Simulation summary

Within PBE, tetragonal ZrVSi in P4/nmm, no. 129 is found to have a lattice constant a of 3.689 Å, a lattice constant c of 7.239 Å, a density of 5.741 g/cm³, a mean distance to the nearest neighbour of 2.618 Å and a shortest distance between two atoms of 2.560 Å. Measurements on it find a = 3.695, c = 7.212 Å (PbFCl type).
orthorhombic VPtNi in Imm2, no. 44 was studied in PBE, where its density of states within about 0.2 eV of the Fermi level equals 0.836 states/eV per atom and its mean Fermi velocity equals 3.473 10⁵ m/s.
orthorhombic Cs2Hg3S4 in Ibam, no. 72 was studied in TPSS, where its theoretical widest gap near the Fermi level equals 1.985 eV and its theoretical gap between filled and empty levels equals 1.985 eV. In the lab, it shows an optical gap of 2.8 eV (roughly, at an unstated temperature).
PbScAlSnO6 in R3 was studied in mBJ (remark: doubtful), where its mean electron mass equals 1.58 electron masses.
Y substituting for Hf in HfZrO4 in Pban (1 in 4) was studied in LDA (remark: doubtful: the moment doesn't fit the electron count, so bands are partly filled on this k-mesh), where its net spin moment of the cell equals 0.852 μB and its largest spin moment on one atom equals 0.066 μB.
monoclinic ScGa3O6 in Cm, no. 8 was studied in PBEsol, where its theoretical widest gap near the Fermi level equals 2.755 eV and its theoretical gap between filled and empty levels equals 2.755 eV.
Within r2SCAN, the (001) surface of orthorhombic PtSi in Pnma, no. 62 (11.8 Å thick film) (remark: doubtful: it includes the strain energy of another functional's geometry) is found to have a surface energy of 1.6 J/m².
Within rev-vdW-DF2, an ultrathin sheet of orthorhombic GeSe (3 layers thick) is found to have a cleavage energy of 0.5 J/m².
monoclinic GaB5Sb2As4 in Cm, no. 8 was studied in r2SCAN, where its hole mass (harmonic mean over directions) equals 0.238 m_e and its energy of mixing from GaB5As6 and GaB5Sb6 in the Cm structure equals 48.02 meV/atom.
The (10-10) surface of Os in P63/mmc (7.1 Å film) was studied in PBEsol, where its density of states within about 0.2 eV of the Fermi level equals 1.192 states/eV per atom.
Within HSE06@PBE, the (10-10) surface of 2H-SiC (H-capped slab of thickness 16.1 Å) is found to have a theoretical band gap of 3.5 eV. Experiment gives bulk SiC (2H, P63mc) a band gap of 3.2 eV.
A neutral B vacancy defect (Vac(B)) (next to 1 N) in rhombohedral B2NP in R3m, no. 160 (pure-element reservoirs, 28-atom supercell) was studied in r2SCAN (remark: doubtful: it includes the strain energy of another functional's geometry), where its defect formation energy equals 1.5 eV.
Within LDA, the (010) surface of orthorhombic NiGe (6.9 Å thick film) is found to have a mean distance to the nearest neighbour of 2.295 Å, a distance between the film's outermost nuclei of 5.180 Å and a shortest distance between two atoms of 2.285 Å.
A neutral Mg vacancy defect (Vac(Mg)) in tetragonal KMgScN2 in P-4m2, no. 115 (supercell of 40 atoms) was studied in r2SCAN, where its mean outward shift of the defect site's first shell of neighbours equals 0.164 Å and its largest shift of a host atom equals 0.299 Å.
Within PET-OMat-S (machine-learned potential), a neutral Si vacancy in Hf3Si3N8 in R3 (28-atom cell, from the pure elements) is found to have a defect formation energy of 6.6 eV.
The (010) surface of orthorhombic GaAl2P3 in Imm2, no. 44 (11.6 Å thick film) was studied in HSE06@PBE, where its electron affinity equals 4.1 eV.